{"compound": "PdSe2", "space_group": "Pa-3", "method": "PBEsol", "electronic DOS in a window of about ±0.4 eV centered on the Fermi energy [states/eV per atom]": 0.552}
{"compound": "ZrC", "space_group": "#160", "measured": "ZrC (Fm-3m): volume = 12.98 Å³/atom (298 K, diffraction)", "method": "PET-MAD-S 1.6 (machine-learned potential)", "cell volume per atom [Å³ per atom]": 14}